Task: estimate the PBEsol result for cubic perovskite CsPbBr3 ([111] axis strained uniaxially by -2.4%).
Answer: unit-cell edge length a 5.871 Å, calculated density 4.760 g cm⁻³, nearest-neighbor distance averaged over all atoms 3.170 Å, shortest Pb–neighbor distance in the first coordination shell 2.936 Å, maximum first-shell bond length around lead 2.936 Å and average lateral strain 0.995 %
When unstrained CsPbBr3 (Pm-3m) is measured, a = 5.87 Å (diffraction). When unstrained CsPbBr3 (orthorhombic, Pnma) is measured, the density is 4.86 g/cm³.

Q: What does PBEsol give for SrMn2O3 [Cmmm, no. 65]?
A: The unit-cell edge length a is 3.892 Å, the b-axis length is 11.59 Å, the lattice parameter c is 3.470 Å, the calculated density is 5.207 g cm⁻³ and the nearest-neighbor distance averaged over all atoms is 2.030 Å.

Q: What does PBEsol give for ScNbO4 [Pmn21, no. 31] ([001] axis strained uniaxially by -3%)?
A: The unit-cell edge length a is 3.384 Å, the b-axis length is 7.690 Å, the lattice parameter c is 5.147 Å, the calculated density is 5.005 g cm⁻³, the nearest-neighbor distance averaged over all atoms is 1.957 Å and the shortest O–neighbor distance in the first coordination shell is 1.840 Å.

Task: estimate the PBE result for CaSrTi2O6 [P4/mmm, no. 123].
Answer: unit-cell edge length a 3.914 Å, lattice parameter c 7.824 Å, calculated density 4.425 g cm⁻³ and nearest-neighbor distance averaged over all atoms 2.110 Å

Task: estimate the PBE result for Pb2ZrTiO6 [Imm2, no. 44].
Answer: unit-cell edge length a 5.805 Å, b-axis length 8.104 Å, lattice parameter c 5.911 Å, calculated density 7.758 g cm⁻³, nearest-neighbor distance averaged over all atoms 2.044 Å and shortest Zr–neighbor distance in the first coordination shell 2.007 Å

Q: What does PBEsol give for Pt2InP [Pmn21, no. 31] ([001] axis strained uniaxially by -2%)?
A: The unit-cell edge length a is 3.544 Å, the b-axis length is 6.475 Å, the lattice parameter c is 5.844 Å, the calculated density is 13.27 g cm⁻³, the nearest-neighbor distance averaged over all atoms is 2.450 Å and the shortest P–neighbor distance in the first coordination shell is 2.363 Å.

Q: What does r2SCAN give for C14 YOs2 [P63/mmc, no. 194]?
A: The unit-cell edge length a is 5.267 Å, the lattice parameter c is 8.931 Å, the calculated density is 14.53 g cm⁻³, the nearest-neighbor distance averaged over all atoms is 2.768 Å, the shortest Os–neighbor distance in the first coordination shell is 2.563 Å and the maximum first-shell bond length around osmium is 2.724 Å.
Measurements on it find a = 5.307, c = 8.79 Å (hexagonal Laves C14, MgZn2-type, 300 K, powder XRD).

Q: What does PBEsol give for CaMgMn2Bi4 [Pmm2, no. 25] (at p = 6 GPa)?
A: The unit-cell edge length a is 4.341 Å, the b-axis length is 4.344 Å, the lattice parameter c is 9.460 Å, the calculated density is 9.402 g cm⁻³, the nearest-neighbor distance averaged over all atoms is 2.899 Å and the shortest Mg–neighbor distance in the first coordination shell is 3.021 Å.

Q: What does PBEsol give for FeNiTe2 [P-3m1]?
A: The unit-cell edge length a is 3.894 Å, the lattice parameter c is 5.218 Å, the calculated density is 8.958 g cm⁻³, the nearest-neighbor distance averaged over all atoms is 2.578 Å, the shortest Te–neighbor distance in the first coordination shell is 2.567 Å and the maximum first-shell bond length around tellurium is 2.633 Å.

Q: What does PBE give for low cristobalite (SiO2) ([110] axis strained uniaxially by -1%)?
A: The unit-cell edge length a is 5.068 Å, the lattice parameter c is 7.104 Å, the calculated density is 2.187 g cm⁻³, the nearest-neighbor distance averaged over all atoms is 1.625 Å, the shortest O–neighbor distance in the first coordination shell is 1.625 Å and the maximum first-shell bond length around oxygen is 1.625 Å.
When unstrained SiO2 (cristobalite, P41212) is measured, the density is 2.26 g/cm³ (X-ray density, phase in fly ash sintered at 1200 C, X-ray diffraction). When unstrained SiO2 (α-cristobalite, P41212) is measured, a = 4.957, c = 6.89 Å.

Task: estimate the r2SCAN result for Pb2HgSn2Te5 [P4mm, no. 99] (at p = 2 GPa).
Answer: unit-cell edge length a 4.384 Å, lattice parameter c 15.85 Å, calculated density 8.126 g cm⁻³, nearest-neighbor distance averaged over all atoms 3.061 Å, shortest Pb–neighbor distance in the first coordination shell 3.049 Å and maximum first-shell bond length around lead 3.453 Å

Q: What does PBEsol give for CsRbH2 [P4/mmm, no. 123]?
A: The unit-cell edge length a is 3.623 Å, the lattice parameter c is 7.259 Å, the calculated density is 3.842 g cm⁻³ and the nearest-neighbor distance averaged over all atoms is 3.121 Å.

Task: estimate the PBEsol result for La4Mn3FeSi4 [Pmm2, no. 25] ((001) biaxial strain, ε = -1.5%).
Answer: unit-cell edge length a 3.973 Å, b-axis length 7.906 Å, lattice parameter c 7.460 Å, calculated density 6.297 g cm⁻³, nearest-neighbor distance averaged over all atoms 2.563 Å and shortest La–neighbor distance in the first coordination shell 3.007 Å

Task: estimate the PBE result for CoIr2NiSi4 [Pm, no. 6] (at p = 4 GPa).
Answer: unit-cell edge length a 5.282 Å, b-axis length 3.290 Å, lattice parameter c 6.053 Å, calculated density 9.699 g cm⁻³, nearest-neighbor distance averaged over all atoms 2.339 Å and shortest Si–neighbor distance in the first coordination shell 2.302 Å

Q: What does PBE give for Tl2CuInCl6 [P-3m1, no. 164]?
A: The unit-cell edge length a is 7.225 Å, the lattice parameter c is 6.267 Å, the calculated density is 4.688 g cm⁻³ and the nearest-neighbor distance averaged over all atoms is 2.700 Å.

Task: estimate the PBEsol result for Ti2NiAl5 [P2, no. 3].
Answer: unit-cell edge length a 4.743 Å, b-axis length 5.542 Å, lattice parameter c 4.801 Å, calculated density 3.993 g cm⁻³, nearest-neighbor distance averaged over all atoms 2.668 Å and β (conventional cell) 107.5 degrees

Q: What does PBEsol give for Zr3CN2 [P-3m1, no. 164] ((11-20) biaxial strain, ε = +0.75%)?
A: The unit-cell edge length a is 3.267 Å, the lattice parameter c is 7.996 Å, the calculated density is 7.091 g cm⁻³, the nearest-neighbor distance averaged over all atoms is 2.285 Å, the shortest N–neighbor distance in the first coordination shell is 2.276 Å and the maximum first-shell bond length around nitrogen is 2.348 Å.

Task: estimate the PBE+D3(BJ) result for Bi4S3Te3 [R3m, no. 160].
Answer: unit-cell edge length a 4.187 Å, lattice parameter c 57.65 Å, calculated density 7.484 g cm⁻³, nearest-neighbor distance averaged over all atoms 2.953 Å, shortest Te–neighbor distance in the first coordination shell 3.018 Å and maximum first-shell bond length around tellurium 3.033 Å

Q: What does PBEsol give for HgZnSe2 [P3m1, no. 156]?
A: The unit-cell edge length a is 4.145 Å, the lattice parameter c is 6.877 Å, the calculated density is 6.880 g cm⁻³ and the nearest-neighbor distance averaged over all atoms is 2.503 Å.

Q: What does PBE give for NiPt [P3m1] (-0.8% biaxial strain in the (11-20) plane)?
A: The unit-cell edge length a is 2.696 Å, the lattice parameter c is 12.75 Å, the calculated density is 15.64 g cm⁻³, the nearest-neighbor distance averaged over all atoms is 2.554 Å, the shortest Ni–neighbor distance in the first coordination shell is 2.439 Å and the maximum first-shell bond length around nickel is 2.726 Å.

Q: What does PBEsol give for Ni3AuCu2Sn2 [Pm] (-1.2% biaxial strain in the (001) plane)?
A: The unit-cell edge length a is 5.280 Å, the b-axis length is 4.262 Å, the lattice parameter c is 5.390 Å, the calculated density is 11.13 g cm⁻³, the nearest-neighbor distance averaged over all atoms is 2.552 Å and the shortest Cu–neighbor distance in the first coordination shell is 2.489 Å.

Task: estimate the PBEsol result for Re3Co5 [Pmm2, no. 25].
Answer: unit-cell edge length a 2.609 Å, b-axis length 4.131 Å, lattice parameter c 8.911 Å, calculated density 14.75 g cm⁻³, nearest-neighbor distance averaged over all atoms 2.490 Å and shortest Re–neighbor distance in the first coordination shell 2.504 Å

Q: What does PBE give for MnFeCo3Pd3 [P4mm, no. 99] ((001) biaxial strain, ε = +1.6%)?
A: The unit-cell edge length a is 3.919 Å, the lattice parameter c is 6.960 Å, the calculated density is 9.428 g cm⁻³, the nearest-neighbor distance averaged over all atoms is 2.519 Å, the shortest Mn–neighbor distance in the first coordination shell is 2.642 Å and the maximum first-shell bond length around manganese is 2.800 Å.

Q: What does PBE give for WTiO4 [Cmmm] (+1.2% uniaxial strain along [001])?
A: The unit-cell edge length a is 6.663 Å, the b-axis length is 6.899 Å, the lattice parameter c is 2.909 Å, the calculated density is 7.344 g cm⁻³, the nearest-neighbor distance averaged over all atoms is 1.992 Å and the shortest O–neighbor distance in the first coordination shell is 1.972 Å.